First-principles data

In experiments on GaAs0.75P0.25 (alloy, F-43m), the band gap is 1.72 eV (film, photoluminescence). We ran GW (G₀W₀@PBE) on ordered GaAs0.75P0.25 [P-43m, No. 215] and found that its computed band gap is 1.22 eV.

We ran DFT-PBE on the YLaO3(11-20) surface [P3m1, No. 156] (thickness t = 5.7 Å) and found that its computed band gap is 2.43 eV.

When ordered Sb2S0.5Se0.5Te2 [Cm, No. 8] is calculated with DFT (LDA), the computed minimum direct energy gap is 0.263 eV.

We ran r2SCAN+D4 on a nanosheet of ordered GaTe0.5Se0.5 [R3m, No. 160] (1 monolayer) (remark: doubtful) and found that its electron affinity is 3.64 eV.

When a K-for-Ba substitution in Pd2BaAs2 [P4/mmm, No. 123] (25% K-doped) is calculated with rev-vdW-DF2, the average DOS within approximately ±0.4 eV of the Fermi level is 0.621 states/eV per atom.

When MoW2ReO12 [P4mm, No. 99] is calculated with DFT-PBE, the average DOS within approximately ±0.4 eV of the Fermi level is 0.139 states/eV per atom.

We ran PET-OMAD-S (machine-learned potential) on ordered Ga0.5Al0.5As0.5P0.5 [Cm, No. 8] and found that its mixing energy relative to GaAlAs2 and GaAlP2 in the Cm structure is 0.405 meV per atom.

When the ordered TiGe0.5Si1.5(001) surface [P2/c, No. 13] (thickness t = 8.6 Å) is calculated with DFT-PBEsol, the surface formation energy is 2.01 J/m2.

Measurements on LaAlO3 (Pm-3m) find a = 3.792 Å (cubic, cubic cell). Measurements on LaAlO3 (perovskite, R-3c) find a density of 6.532 g/cm³ (from unit-cell volume). We ran DFT-PBEsol on cubic LaAlO3 [Pm-3m] and found that its length of lattice vector a is 3.775 Å, its density is 6.600 g/cm3, its average distance from each atom to its closest neighbor is 2.044 Å and its avg. distance from La to its 12 NNs is 2.670 Å.

When the ordered In0.5Ga0.5N(11-20) surface [P3m1, No. 156] (thickness t = 10.1 Å) is calculated with HSE06@PBE, the ionization potential is 6.09 eV.

When ordered Ta0.75Nb0.25SiC2 [P3m1, No. 156] is calculated with DFT-PBE, the length of lattice vector a is 3.223 Å and the cell length c is 22.02 Å.

In experiments on ZrCuSiAs (P4/nmm), a = 3.674, c = 9.571 Å. When ZrCuSiAs [P4/nmm] is calculated with DFT-PBEsol, the length of lattice vector a is 3.640 Å and the cell length c is 9.513 Å.

We ran GFN1-xTB (tight binding) on HfSi4C5 [I-4, No. 82] and found that its computed maximum gap around the Fermi energy is 1.738 eV and its computed gap between the highest occupied and lowest unoccupied levels is 1.738 eV.

We ran PBE+D3(BJ) on a neutral Cd monovacancy (site 1 of 5) in HgCd5S5Se [P3m1, No. 156] (simulation box of 36 atoms) (remark: doubtful) and found that its cell spin magnetic moment is 0.320 Bohr magnetons and its maximum local spin moment is 0.051 Bohr magnetons.

When a neutral Y vacancy (next to 6 Te) in YTeF [R-3m] (24-atom cell, from the pure elements) is calculated with optB88-vdW (remark: doubtful), the E_f is 5.28 eV.

We ran MEAM (force field) on Fe2CoNi [P4/mmm] and found that its modulus of rigidity (Hill average) is 57.42 GPa, its aggregate Young's modulus Y (VRH) is 156.9 GPa, its C11 is 211.6 GPa, its C12 is 191.9 GPa, its C13 is 183.5 GPa and its C33 is 226.4 GPa.